DFT results

With r²SCAN, we obtain for Cs2BiOF5 (I4mm, No. 107) (on the lattice of Cs2SbOF5) (remark: without LO-TO splitting) an ω_max(Γ) of 685 cm^-1. Calculations on CaLaNi2Si4 (Amm2) (at 4 GPa) with vdW-DF-cx yield a mean density of states in a window of roughly ±0.2 eV centred on EF of 0.416 states/eV per atom. Calculations on yttrium sesquioxide (Y2O3) (Pbcn, No. 60) (at 10 GPa) with r²SCAN (remark: without LO-TO splitting) yield an ω_max(Γ) of 616 cm^-1. In experiments on Y2O3 (Ia-3) at ambient pressure, the highest zone-centre phonon is 592 cm⁻¹ (powder, Raman). With r²SCAN, we obtain for Pb2Zn2S3Se (R3m, No. 160) a heat of formation of -0.65 eV per atom. With LDA, we obtain for MoCo3 (Pm-3m, No. 221) a lowest ω_opt(Γ) (< 0 if imaginary) of 177.5 cm^-1. Calculations on Li2MgHgF6 (R3, No. 146) (+2% uniaxial strain along [0001]) with PBEsol yield an energy relative to the unstrained structure of 0.794 meV atom⁻¹ and a stress along the uniaxial loading direction (positive for tension) of 1.126 GPa. With r²SCAN, we obtain for B7P2As3Sb2 (R3m, No. 160) a harmonic mean of the directional hole effective masses of 0.280 m_e. With r²SCAN, we obtain for SrCuSi3 (I4mm, No. 107) a ρλ along the c-axis of 66.61 10⁻¹⁶ Ω m².